Calculated properties

At the LDA+U level, NiSiF6 [P4/mmm] shows a magnetic moment of 0.2 μB per atom. At the SevenNet-0 (machine-learned potential) level, HfTa2N3 [P-3m1, No. 164] shows a ΔEf of -1.2 eV per atom. At the r2SCAN+D3(BJ) level, LaCuOSe [P4/nmm, No. 129] ((110)-plane biaxial strain: -0.5%) shows a harmonic average of the effective mass of holes over crystal directions of 0.651 m_e, an elastic strain energy of 0.457 meV atom⁻¹ and a mean in-plane stress (negative in compression) of -0.715 GPa. Experimentally, LaCuOSe (P4/nmm) has a hole mass of 1.6 m_e (1.7e+21 carriers per cm³, 298 K, Mg-doped, degenerate p-type, epitaxial film, free-carrier absorption). According to LDA, 33R-SiC has a harmonic average of the effective mass of holes over crystal directions of 0.706 m_e. Experiment gives SiC (6H, P63mc) a hole mass of 1 m_e (single overall value). At the rev-vdW-DF2 level, geversite (PtSb2) shows a computed electronic band gap of 0.0 eV. In experiments on it, the band gap is 0.11 eV (pyrite). At the LDA level, tetragonal Cu2S (-1% strain applied along the [110] axis) (remark: doubtful) shows a harmonic average of the effective mass of holes over crystal directions of 1.062 m_e. As measured, unstrained Cu2S (chalcocite, P21/c) has a hole mass of 1.5 m_e (approximate). According to PBE, CaTiGa4 [P6/mmm] (remark: doubtful: it includes the strain energy of another functional's geometry) has a ΔEf of -0.3 eV per atom. At the LDA level, ordered Sn0.625Ge0.375 [P-43m, No. 215] shows an atomic volume of 29 A^3/atom. According to r2SCAN, cubic ReO3 [Pm-3m, No. 221] (remark: without LO-TO splitting) has a top zone-centre optical mode of 689 cm⁻¹. According to HSE06@PBE, Ga3Al5As8 [P3m1] (P3m1 order with 25% unlike pairs) has a computed electronic band gap of 1.8 eV. At the GLLB-SC level, ordered Ga0.25Al0.75As [Cm, No. 8] shows an electron effective mass m* of 0.17 m_e. At the r2SCAN+rVV10 level, CrNbO4 [I-4m2, No. 119] (+1% biaxial strain in (110), no Poisson relaxation) shows a magnetic moment of 0.5 μB per atom. According to MACE-MPA-0 (machine-learned potential), Pb2TiSnO6 [I4mm] (-0.8% biaxial strain in the (001) plane) (remark: doubtful: it relaxed to a cell whose proportions differ from the given one's by over 8%) has an elastic strain energy of -2.329 meV atom⁻¹ and a mean in-plane stress (negative in compression) of 4.844 GPa. According to r2SCAN, a sheet of NaGaI4 (on the lattice of NaAlI4) has an EA of 5.0 eV. At the SevenNet-0 (machine-learned potential) level, MgZnSiO4 [Imma, No. 74] shows a ΔEf of -2.4 eV per atom. At the LDA level, CrMoC2 [R-3m, No. 166] shows an average DOS within approximately ±0.2 eV of the Fermi level of 0.716 states/eV per atom, a mean Fermi velocity ⟨vF⟩ of 3.098 10⁵ m/s, a spin polarisation near the Fermi level of 32.82 % and a highest spin magnetic moment among all atomic sites of 1.460 μ_B. At the PBEsol level, InHF2 [P4/mmm] shows an atomic volume of 16 A^3/atom. According to PBE, ordered W0.5Mo0.5N [P-6m2, No. 187] has an atomic volume of 10 A^3/atom. According to PBEsol, zinc-blende BN (-3% strain applied along the [111] axis) has a wavenumber of the lowest-lying optical phonon at the Brillouin zone centre (negative if imaginary) of 1056 cm⁻¹. According to PBEsol, Fe3Sn [Fm-3m, No. 225] has an atomic volume of 13 A^3/atom. As measured, Fe3Sn (P63/mmc) has a volume of 13.98 Å³/atom (diffraction). At the PBEsol level, KScSn2O6 [P4/mmm, No. 123] shows a wavenumber of the lowest-lying optical phonon at the Brillouin zone centre (negative if imaginary) of -266.5 cm⁻¹. According to PBEsol, SrRuO3 [Cmcm, No. 63] has an average DOS within approximately ±0.2 eV of the Fermi level of 0.633 states/eV per atom. According to PBEsol, ZrPdSi2 [Pmn21] (-1% uniaxial strain along [001]) has an average DOS within approximately ±0.2 eV of the Fermi level of 0.266 states/eV per atom, an elastic strain energy of 1.070 meV atom⁻¹ and an axial stress under uniaxial loading (tensile positive) of -2.197 GPa. At the PBE+D3(BJ) level, ordered Mg0.5Zn0.5Te [P-4m2, No. 115] ((110)-plane biaxial strain: +2.4%) shows a harmonic average of the effective mass of holes over crystal directions of 0.274 m_e.